DFT results

According to DFT-r2SCAN, CaBaN4 in C2/m, monoclinic has a volume of 16 Å³/atom.
According to DFT-r2SCAN, IrRhAs in F-43m, cubic has a volume of 16 Å³/atom.
At the DFT-r2SCAN level, Au4Cd3Zn in Pmma shows a volume of 18 Å³/atom.
At the DFT-r2SCAN level, KCo2As2 in I4/mmm shows a volume of 19 Å³/atom.
According to DFT-HSE06, Ga3Al5O12 in Cm has a volume of 10 Å³/atom.
At the DFT-r2SCAN level, BiSn5Ir6 in P-62m, hexagonal shows a volume of 20 Å³/atom.
According to DFT-r2SCAN, LiPdH2 in I41/amd has a volume of 8 Å³/atom.
At the DFT-PBEsol level, Ta4C3 in P63/mmc, hexagonal shows a volume of 12 Å³/atom.
At the r²SCAN+rVV10 level, SrGe5P6Se18 in Pc, monoclinic shows a volume of 26 Å³/atom.
At the r²SCAN+rVV10 level, NbTlS3 in P21/c, monoclinic shows a volume of 23 Å³/atom.
At the DFT-r2SCAN level, Sn17Ba2 in Fd-3m, cubic shows a volume of 39 Å³/atom.
According to DFT-r2SCAN, Rh6Sn5Bi in P-6 has a volume of 20 Å³/atom.
According to r²SCAN+rVV10, InZn3PS3 in R3m, rhombohedral has a volume of 21 Å³/atom.
At the DFT-r2SCAN level, AlRuCoTi in F-43m, cubic shows a volume of 13 Å³/atom.
At the DFT-HSE06 level, zirconium titanate in P2/c, monoclinic shows a volume of 11 Å³/atom.
According to r²SCAN+rVV10, Zr10Ir9AuGe2Sb8 in Cm has a volume of 21 Å³/atom.
At the DFT-r2SCAN level, AlLu3CaSiO9 in P21/c, monoclinic shows a volume of 13 Å³/atom.
According to DFT-r2SCAN, lutetium disilicate in C2/m, monoclinic has a volume of 13 Å³/atom. When it is measured, the volume is 12.51 Å³/atom (293 K, diffraction).
According to r²SCAN+U, CuBe4O5 in C2 has a volume of 8 Å³/atom.
At the r²SCAN+U+rVV10 level, K2Co2O5 in Cmce shows a volume of 18 Å³/atom.
According to r²SCAN+rVV10, NaAg3Ti2S6 in P31m has a volume of 20 Å³/atom.
At the r²SCAN+rVV10 level, LiBiTe2 in Fd-3m shows a volume of 29 Å³/atom.
According to DFT-r2SCAN, dysprosium orthoaluminate in Pnma, orthorhombic has a volume of 10 Å³/atom.
According to r²SCAN+rVV10, SbAsSe3 in P21/c has a volume of 28 Å³/atom.
According to DFT-r2SCAN, PbPtTi6 in F4132, cubic has a volume of 17 Å³/atom.
At the DFT-PBEsol level, Ga3Zr3Hf2 in P63/mcm, hexagonal shows a volume of 20 Å³/atom.
According to r²SCAN+D4, GeSb4Se4 in P-3m1, trigonal has a volume of 28 Å³/atom.
According to r²SCAN+rVV10, SnHgAgBa4Sb in P4/mmm, tetragonal has a volume of 36 Å³/atom.
According to DFT-r2SCAN, Ag4NiMgSr6 in Amm2, orthorhombic has a volume of 32 Å³/atom.
According to DFT-r2SCAN, Zn15CdCu20Mg4 in R-3m, rhombohedral has a volume of 13 Å³/atom.
According to DFT (LDA), Zn4Au3Rb3 in P-3m1, trigonal has a volume of 28 Å³/atom.
According to r²SCAN+rVV10, Al4Mg7Ag6Se16 in I-43m, cubic has a volume of 25 Å³/atom.